LaAu₂Cd₂ intermetallic (space group I4/mmm) by r2SCAN => ΔH_f -0.61 eV atom⁻¹
Zn₃STe₂ (space group P3m1), under uniaxial strain of +1% in the [11̄00] direction by Stillinger-Weber (force field) => atomic volume 25.6 Å³ per atom
Cu3PSe4 (space group Pmn21), -1% biaxial strain in the (001) plane by r2SCAN => a-axis lattice constant 7.597 Å, lattice parameter b 6.601 Å, c lattice constant 6.415 Å, volumetric mass density 5.549 g/cm3, nearest-neighbor distance averaged over all atoms 2.306 Å, minimum first-shell distance around Cu 2.373 Å [expt.: Cu3PSe4 (enargite, orthorhombic, Pmn21): a = 7.697, b = 6.661, c = 6.381 Å (powder XRD with Rietveld refinement, on the paper's own axes)]
Sc₂W intermetallic (space group I4/mmm) by PBEsol => ΔH_f 0.30 eV atom⁻¹
ZrCuSiP (space group P4/nmm) by PBEsol => D(E) averaged from about 0.2 eV below to about 0.2 eV above E_F 0.168 states/eV per atom
ZrSe₃ (zirconium selenide) (space group Cmcm), under 1 GPa pressure by r2SCAN => calculated minimum vertical band gap 0.745 eV
Ni₃Sb (nickel antimonide) (space group P6₃/mmc), under 5 GPa pressure by MS1 => D(E) averaged from about 0.2 eV below to about 0.2 eV above E_F 0.696 states/eV per atom
YRh₂Al₂ intermetallic (space group I4/mmm), lattice fixed to that of YCo₂Al₂ by r2SCAN+rVV10 => D(E) averaged from about 0.2 eV below to about 0.2 eV above E_F 0.491 states/eV per atom
1T-NbSe2 (space group P-3m1), -2.4% uniaxial strain along [11-20] by optB88-vdW => D(E) averaged from about 0.2 eV below to about 0.2 eV above E_F 0.599 states/eV per atom, avg. Fermi velocity v_F 4.553 10⁵ m/s, strain-induced change in total energy 4.528 meV atom⁻¹, uniaxial stress σ (positive in tension) -2.907 GPa
Cu₂CoPbSe₄ (copper cobalt lead selenide) (space group I4̄2m) by PET-OMat-S (machine-learned potential) => frequency of the lowest Γ-point optical mode (negative values denote imaginary frequencies) 47.78 1/cm
Ga2PAs (space group Cm), +2% biaxial strain in the (010) plane by HISS => calculated minimum vertical band gap 2.001 eV [expt.: GaP0.5As0.5 (alloy, F-43m): smallest direct gap = 2.04 eV (polycrystal, 1e+17 carriers per cm³, 300 K, electroreflectance)]
Zr₃GeO₈ (space group I4̄2m), [001], [110] shear strain component = +3.6% by rigid-ion Morse (force field) => strain-induced change in total energy -2.893 meV atom⁻¹, shear stress τ -1.136 GPa
LaLuCu₂O₆ (lanthanum lutetium copper oxide) (space group R32), under 4 GPa pressure by r2SCAN => calculated E_g 0.00 eV
Zr₂Sn intermetallic (space group P6₃/mmc) by r2SCAN => elastic stiffness constant C33 230.0 GPa, elastic stiffness constant C44 50.39 GPa, polycrystalline Poisson's ratio ν (Hill average) 0.274, v_L (polycrystal) 5.054 km s⁻¹, transverse sound velocity v_t of the polycrystalline aggregate 2.818 km s⁻¹, θ_D from the mean sound velocity 332.9 K
SrMnP (strontium manganese phosphide) (space group P4/nmm) by PBEsol => D(E) averaged from about 0.2 eV below to about 0.2 eV above E_F 0.646 states/eV per atom, spin polarization near the Fermi level -36.06 %, maximum atom-resolved spin moment 1.545 μB, E_MAE (easy axis > 0) 0.101 meV atom⁻¹, MCA energy density (+ easy axis, − easy plane) 0.755 MJ/m³, orbital magnetic moment μ_L of the most magnetic species 0.022 μB
SrAu₂B₂ (strontium gold boride) (space group Fddd) by PET-OMat-S (machine-learned potential) (remark: doubtful: it relaxed to a cell whose proportions differ from the given one's by over 8%) => ΔH_f 0.07 eV atom⁻¹